With PBEsol, we obtain for Ca2ZnGe3H2 (Pm) a density of states within about 0.2 eV of the Fermi energy of 0.036 states/eV per atom. Calculations on a two-dimensional structure of Ge2BiSb3Te8 (in-plane strain: +0.75%, biaxial) with r2SCAN yield a total energy per atom referenced to zero strain of 0.785 meV/atom and a mean normal membrane stress (tension positive) of 0.809 N/m. Calculations on HfZr3O8 (Amm2) (-1% biaxial strain in the (001) plane) with r2SCAN yield a volume of 11 Å^3/atom. Calculations on beta-Ge3N4 (P63/m) (-1.6% uniaxial strain along [0001]) with PBE (remark: without LO-TO splitting) yield a highest Γ-point phonon frequency of 880 cm^-1. Measurements on unstrained Ge3N4 (Fd-3m) find a highest zone-centre phonon of 856 cm⁻¹ (powder, Raman spectroscopy). With GFN1-xTB (tight binding), we obtain for B1 InN a volume of 14 Å^3/atom. Measurements on InN (P63mc) find a volume of 15.39 Å³/atom (diffraction). With r2SCAN, we obtain for InCoO3 (P6_3/mmc, hexagonal) a density of states within about 0.2 eV of the Fermi energy of 0.888 states/eV per atom, a spin polarization around the Fermi energy of -42.85 % and a maximum atom-resolved spin moment of 2.842 μ_B. With LDA, we obtain for rock-salt RbF (Fm-3m) a ⟨ε∞⟩ of 2.232, a mean long-wavelength refractive index of 1.494 and a ne − no of 0.000. Experimentally, it has an electronic permittivity of 1.9 (NaCl type, infrared reflectivity oscillator fit) and a refractive index of 1.346 (at 10000 nm). With PBEsol, we obtain for VSe (Cmcm, orthorhombic) (remark: doubtful: the gap is so narrow that the bands may be inverted) a hole conductivity effective mass (directional harmonic mean) of 0.349 m_e. Calculations on TiNbN2 (P4/mmm, tetragonal) with PBEsol yield a volume of 10 Å^3/atom. Calculations on PbAl2ZrO6 (I-42m, tetragonal) with LDA yield a volume of 10 Å^3/atom. With PW91, we obtain for a two-dimensional structure of Hf3Se5Te (in-plane strain: -2.4%, biaxial) (remark: doubtful) an electron work function of 5.0 eV. Calculations on PdPt2Ni9 (P4/mmm, tetragonal) with EAM (force field) yield a G_VRH of 68.47 GPa, an aggregate Young's modulus Y (VRH) of 184.1 GPa, a stiffness matrix element C11 of 249.1 GPa, a stiffness matrix element C12 of 172.1 GPa, a stiffness matrix element C13 of 171.0 GPa and a stiffness matrix element C33 of 246.1 GPa. Calculations on hexagonal LaCl3 ((0001) in-plane biaxial strain of +2.4%) with revPBE+D3(BJ) yield a volume of 27 Å^3/atom. Calculations on MnNiAl2 (P4/mmm, tetragonal) with MACE-MPA-0 (machine-learned potential) yield a volume of 13 Å^3/atom. With rev-vdW-DF2, we obtain for VNi3Si8 (Cmmm, orthorhombic) a density of states within about 0.4 eV of the Fermi energy of 0.438 states/eV per atom. With MACE-MPA-0+D3(BJ) (machine-learned potential), we obtain for MoTeSe (R3m, rhombohedral) ((0001) in-plane biaxial strain of +3%) a volume of 23 Å^3/atom. With PBEsol, we obtain for LiIn (Fd-3m, cubic) (remark: without LO-TO splitting) a highest Γ-point phonon frequency of 288 cm^-1. Calculations on Fe2CoNi (P4/mmm, tetragonal) with PBEsol (remark: doubtful) yield a net magnetization of 1.9 μB/atom. With MACE-MPA-0 (machine-learned potential), we obtain for LaLuO3 (P3m1, trigonal) a heat of formation of -3.6 eV per atom. Calculations on TiF (P4_2/mmc, tetragonal) (P = 10 GPa) with LDA yield an a-axis length of 3.350 Å, a c-axis lattice parameter of 4.282 Å, a density ρ of 4.620 g/cc, a mean NN distance of 1.988 Å and a shortest Ti–X distance (X any atom) of 1.988 Å. Calculations on Sc2YAlN4 (Cm, monoclinic) with PBEsol (remark: doubtful) yield a ⟨ε∞⟩ of 9.824. With PBEsol, we obtain for cubic perovskite CsPbBr3 an a-axis length of 5.863 Å, a density ρ of 4.778 g/cc, a mean NN distance of 3.174 Å, a shortest Br–neighbor distance in the first coordination shell of 2.931 Å and a distance from Br to its farthest first-shell neighbor of 2.931 Å. Experiment gives CsPbBr3 (Pm-3m) a = 5.874 Å (cubic perovskite). Experiment gives CsPbBr3 (orthorhombic, Pnma) a density of 4.86 g/cm³. With SevenNet-0 (machine-learned potential), we obtain for 10H-SiC (P3m1, trigonal) (+1% [0001] uniaxial strain) a volume of 11 Å^3/atom. Experiment gives unstrained SiC (P3m1) a volume of 10.34 Å³/atom (diffraction). Calculations on CsB2C6 (Amm2, orthorhombic) with PET-OMat-S (machine-learned potential) (remark: without LO-TO splitting) yield a highest Γ-point phonon frequency of 1337 cm^-1. Calculations on a sheet of BN with HSEsol yield a theoretical energy gap of 5.8 eV. Calculations on α-Ti (P63/mmc) (+1.5% uniaxial strain along [1-100]) with PBE yield an a-axis length of 2.967 Å, a c-axis lattice parameter of 4.635 Å, a density ρ of 4.545 g/cc, a mean NN distance of 2.865 Å, a shortest Ti–neighbor distance in the first coordination shell of 2.865 Å and a distance from Ti to its farthest first-shell neighbor of 2.967 Å. Measurements on unstrained Ti (hcp (A3), P63/mmc) find a = 2.95, c = 4.7 Å. Measurements on unstrained Ti (α, hexagonal close-packed, P63/mmc) find a density of 4.51 g/cm³ (298 K). With PBE+D3(BJ), we obtain for ordered AlSe0.5S0.5 (P-6m2, hexagonal) a hole conductivity effective mass (directional harmonic mean) of 0.510 m_e, a G_VRH of 19.75 GPa, an aggregate Young's modulus Y (VRH) of 49.32 GPa, a stiffness matrix element C11 of 102.3 GPa and a stiffness matrix element C12 of 27.66 GPa. With r2SCAN, we obtain for Hf2S (P63/mmc) (at 8 GPa) (remark: doubtful: the average over energy may be far from the value at the Fermi level itself, and can even change the other way) a density of states within about 0.2 eV of the Fermi energy of 0.360 states/eV per atom. Calculations on orthorhombic perovskite LaScO3 (biaxially strained by +2.4% in the (001) plane, cell otherwise fixed) with MACE-MPA-0 (machine-learned potential) yield a total energy per atom referenced to zero strain of 15.69 meV/atom and a half-trace of the in-plane stress tensor (compression negative) of 7.368 GPa. With PBE, we obtain for MgCdZn2O4 (P3m1) a hole conductivity effective mass (directional harmonic mean) of 0.663 m_e. Calculations on SnO (Pmn2_1, orthorhombic) ((010) in-plane biaxial strain of -1.2%) with HSE06@PBE yield a theoretical minimum direct band gap of 2.690 eV. Experimentally, unstrained SnO (P4/nmm) has a smallest direct gap of 2.5 eV. Calculations on zinc-blende GeC (F-43m, cubic) (+3.6% [111] uniaxial strain) with GFN1-xTB (tight binding) yield a total energy per atom referenced to zero strain of 14.84 meV/atom and a stress along the uniaxial loading direction (positive for tension) of 10.42 GPa.